First-principles data

r²SCAN+U run on Ca4Mn3SnO12 [P2_1/m] (remark: the magnetic order is undecided) finished: net magnetization = 0.30 Bohr magnetons per atom
r2SCAN run on LiScTiO4 [Pmc2_1] finished: theoretical density = 3.60 g/cm^3, formation energy with respect to competing phases = 32 meV atom⁻¹, cohesive energy of the solid = 6.39 eV per atom
DD-RSH-CAM run on potassium monosilicide [I-43m] finished: calculated E_gap = 2.70 eV
r2SCAN run on matlockite (PbClF) [P4/nmm] finished: volume = 20.4 Å^3/atom [experiment: volume = 20.32 Å³/atom (diffraction)]
HSE06 run on TaSe2Cl2 [P-1] finished: calculated direct band gap = 1.71 eV
r²SCAN+U run on Li2FeO4 [Fddd] finished: maximum local moment m_max = 1.49 Bohr magnetons, magnetization = 0.00 T, FM stabilisation energy against the most favourable competing order = -8 meV per magnetic atom
r2SCAN run on MgInGaTe4 [I-4] finished: theoretical density = 5.00 g/cm^3, formation energy with respect to competing phases = 10 meV atom⁻¹, cohesive energy of the solid = 2.90 eV per atom
r²SCAN+rVV10 run on TaMn4As4F [I-4] finished: theoretical density = 5.50 g/cm^3, formation energy with respect to competing phases = 368 meV atom⁻¹, cohesive energy of the solid = 4.02 eV per atom
a learned potential, on a structure that the potential relaxed and DFT didn't run on Zr8Co16Sn7C2 [I4/mmm] finished: volume after relaxation with a machine-learning interatomic potential instead of DFT = 14.47 Å^3/atom, energy of formation ΔE_f from a machine-learned interatomic potential at the geometry optimized with that potential rather than DFT = -0.311 eV per atom, machine-learned force field energy above the hull of competing phases (MLFF-optimised geometry, not optimised by DFT) = 146 meV atom⁻¹
r2SCAN run on Ta2Os2Ga [R-3m] finished: heat of formation = -0.24 eV per atom
r²SCAN+U run on CrVO3 [R32] finished: theoretical density = 5.04 g/cm^3, formation energy with respect to competing phases = 9 meV atom⁻¹
r2SCAN run on YNb4N5 [R-3m], nonmagnetic calculation finished: heat of formation = -1.41 eV per atom
r²SCAN+rVV10 run on RbNaSnSe2 [Pnma] finished: volume = 31.2 Å^3/atom
r2SCAN run on Hf3ZrOs5Sn [R-3m] finished: G-modulus = 129 GPa, E-modulus = 327 GPa
r²SCAN+D4 run on H2Cl2O5 [P2_1/m] finished: theoretical density = 1.97 g/cm^3, formation energy with respect to competing phases = 173 meV atom⁻¹
r²SCAN+rVV10 run on MnPO4 [C2/c] finished: volume = 10.8 Å^3/atom
PBE run on Li3Si [Cmmm] finished: theoretical density = 1.25 g/cm^3, cohesive energy of the solid = 2.57 eV per atom, DOS(E_F) = 0.27 per eV per atom
rev-vdW-DF2 run on strontium fluoride iodide [P4/nmm] finished: volume = 26.5 Å^3/atom
r²SCAN+U run on GdCrO3 [Cmcm] finished: heat of formation = -3.08 eV per atom
r2SCAN run on ordered Sr3W0.5Mo0.5O6 [R-3] finished: calculated E_gap = 3.05 eV
PBE run on Ni2AlSi3 [Pn-3m] finished: theoretical density = 4.65 g/cm^3, formation energy with respect to competing phases = -43 meV atom⁻¹, cohesive energy of the solid = 4.89 eV per atom, DOS(E_F) = 0.27 per eV per atom
r2SCAN run on RbSc(CN2)2 [R-3m] finished: volume = 14.6 Å^3/atom
HSE06 run on BaTa2O3(AsO4)2 [R-3m] finished: calculated E_gap = 4.42 eV
a learned potential, on a structure that the potential relaxed and DFT didn't run on Ca4CrSiN6 [Cm] finished: volume after relaxation with a machine-learning interatomic potential instead of DFT = 14.74 Å^3/atom, energy of formation ΔE_f from a machine-learned interatomic potential at the geometry optimized with that potential rather than DFT = -0.939 eV per atom, machine-learned force field energy above the hull of competing phases (MLFF-optimised geometry, not optimised by DFT) = 171 meV atom⁻¹
r²SCAN+U run on NiTe6O13 [R-3] finished: volume = 14.2 Å^3/atom [experiment: volume = 14.03 Å³/atom (298 K, diffraction)]
HSE06 run on NiAl2S4 [P-3m1] finished: calculated E_gap = 2.39 eV
r2SCAN run on CsK2Au3Sb2 [R-3m] finished: net magnetization = 0.00 Bohr magnetons per atom
r²SCAN+rVV10 run on BaCaSn [Pnma] finished: net magnetization = 0.00 Bohr magnetons per atom
r²SCAN+rVV10 run on BaCaCl4 [Pmc21] finished: volume = 26.0 Å^3/atom
a test of r²SCAN+U's magnetic order (no splitting calculated) run on CrMoO4 [I41md] finished: HSE06-calculated average altermagnetic (AM) splitting of opposite-spin bands = 0.000 eV
HSE06 run on potassium hexafluoroplatinate [P-3m1] finished: calculated E_gap = 4.98 eV
r2SCAN run on La3Pd4Si4 [Immm] finished: volume = 20.5 Å^3/atom